Q: What does r²SCAN give for a neutral gallium vacancy (site 5 of 5) in indium gallium arsenide In3Ga5As8 [#6] (32-atom cell)?
A: The mean radial displacement of the defect's first coordination shell (positive outward) is -0.166 Å and the maximum atomic displacement in the host lattice is 0.244 Å.

Task: estimate the HSE06 result for a neutral sulfur vacancy (site 1 of 4) in cadmium zinc sulfide Cd5ZnS6 [#146] (24-atom cell).
Answer: theoretical widest DOS gap near the Fermi level EF 2.462 eV and theoretical energy gap between occupied and unoccupied states 2.462 eV

Q: What does MACE-MPA-0 (machine-learned potential) give for a neutral Ti vacancy in Ti2TaMo2 [R-3m] (35-atom cell, from the pure elements)?
A: The defect formation energy is 2.9 eV.

Task: estimate the HSE06 result for monoclinic ZrO2 [P21/c].
Answer: cell length a 5.150 Å, b-axis length 5.199 Å, unit-cell edge length c 5.322 Å, crystal density 5.826 g/cm^3, average distance from each atom to its closest neighbor 2.081 Å and β angle of the conventional unit cell 99.56 degrees
Experiment gives it a = 5.145, b = 5.208 Å (monoclinic (baddeleyite), on the paper's own axes) and a density of 5850 kg/m³ (monoclinic baddeleyite, 298 K).